First-principles data

- monoclinic CaCuP2O7 in P21/c, no. 14: DFT-LDA lattice parameter a 5.155 Å, length of lattice vector b 7.905 Å, c 13.010 Å, beta 111.67 deg
- inverse spinel cobalt gallate in Imma, no. 74: GGA-PBE lattice parameter a 5.792 Å, length of lattice vector b 6.012 Å, c 8.497 Å
- α-tungsten hexachloride: RPBE (remark: it relaxed far from the starting structure) lattice parameter a 7.509 Å, c 19.245 Å; vs lab value: a = 6.088, c = 16.68 Å (α)
- perovskite potassium magnesium trifluoride in Pm-3m, no. 221: BLYP formation energy per atom -3.43 eV per atom
- D023 ZrAl3 in I4/mmm: optB88-vdW formation energy per atom -0.50 eV per atom; vs lab value: formation enthalpy -206.4 kJ/mol (D023 tetragonal (tI16), 298 K, solution calorimetry in liquid Al)
- orthorhombic Cs2MgGe3Se8 in P212121, no. 19: vdW-DF3-opt2 mean atomic volume 30.4 Å3/atom; vs lab value: volume 30.95 Å³/atom (293 K, diffraction)
- celestine (strontium sulfate), on the r2SCAN structure: r²SCAN with independent particles and HSE06's gap ε_∞ 2.73
- antifluorite magnesium germanide in Fm-3m, no. 225: revPBE+D3 bulk modulus B 57 GPa; vs lab value: bulk modulus 54.6 GPa (single crystal, from measured single-crystal elastic constants)
- FeB-type hafnium monosilicide in Pnma, no. 62: PBE+D3 mean atomic volume 16.6 Å3/atom; vs lab value: volume 16.97 Å³/atom (diffraction)
- B2 cesium chloride: LAK C33 41.8 GPa, C44 10.7 GPa, C66 10.7 GPa; vs lab value: C44 8.04 GPa (CsCl type, single crystal, 298 K, adiabatic)
- zincblende cuprous chloride in F-43m, no. 216, on the r2SCAN structure: HLE17 calculated minimum vertical gap between the valence and conduction bands 2.20 eV; vs lab value: band gap 3.39 eV (2 K)
- chalcopyrite copper gallium selenide: OFR2 longitudinal velocity of sound 4.49 km s⁻¹, transverse sound velocity 2.35 km s⁻¹, Debye temp. 279 K; vs lab value: Debye temperature 280 K (chalcopyrite)
- L12 Pd3Pb: SCAN mean atomic volume 16.7 Å3/atom; vs lab value: volume 16.16 Å³/atom (diffraction)
- cubic Laves phase yttrium dialuminide: GGA-PBEsol lattice parameter a 7.808 Å; vs lab value: a = 7.86 Å (MgCu2 type (C15))
- rocksalt europium(II) sulfide in Fm-3m, no. 225: r²SCAN+rVV10 net magnetization 3.50 μB/atom; vs lab value: saturation moment per atom 3.45 μB (extrapolated to 0 K)
- orthorhombic K2PdSe10 in Pbam, no. 55, on the r2SCAN+rVV10 structure: HSE06 with spin-orbit coupling calculated bandgap energy 1.61 eV
- Y3Fe5O12 in Ia-3d: r2SCAN meta-GGA spin magnetic moment of Fe 3.86 μ_B; vs lab value: ordered moment 3.75 μB (garnet, for Fe, octahedral (a) site, polarized neutron diffraction)
- rhombohedral LiNO3 (lithium nitrate) in R-3c, no. 167: HSE06 hybrid DFT calculated minimum vertical gap between the valence and conduction bands 5.65 eV
- cubic Ca3Cr2Si3O12 in Ia-3d, no. 230: revPBE+D3 lattice parameter a 12.025 Å; vs lab value: a = 12.05 Å (garnet)
- B1 titanium monocarbide: DFT-LDA formation energy per atom -0.93 eV per atom; vs lab value: formation enthalpy -184.5 kJ/mol (298 K)
- clathrate-I Ba4Cu3Ge20: r2SCAN meta-GGA lattice parameter a 10.688 Å; vs lab value: a = 10.676 Å (diffraction)
- cubic Rb2TeI6 (rubidium hexaiodotellurate) in Fm-3m, no. 225: PBE0 calculated minimum vertical gap between the valence and conduction bands 2.86 eV
- monoclinic GdCd4O(BO3)3 in Cm, no. 8: PBE+D3 mean atomic volume 12.2 Å3/atom; vs lab value: volume 12.04 Å³/atom (293 K, diffraction)
- Gd(NO3)(OH)2 in P21: BEEF-vdW formation energy per atom -1.47 eV per atom